We ran PBE+D3(BJ) on Sn2GeSe6 (space group R-3) and found that its energy of formation is -0.30 eV/atom. Experimentally, PdSn (Pnma) has a = 6.13, b = 3.87, c = 6.32 Å (diffraction, on the paper's own axes). We ran PBEsol on PdSn (space group Pnma) and found that its lattice constant a is 6.129 Å, its lattice constant b is 3.932 Å, its lattice constant c is 6.300 Å, its density is 9.850 g/cm³, its mean distance to the nearest neighbour is 2.659 Å and its shortest distance between two atoms is 2.659 Å.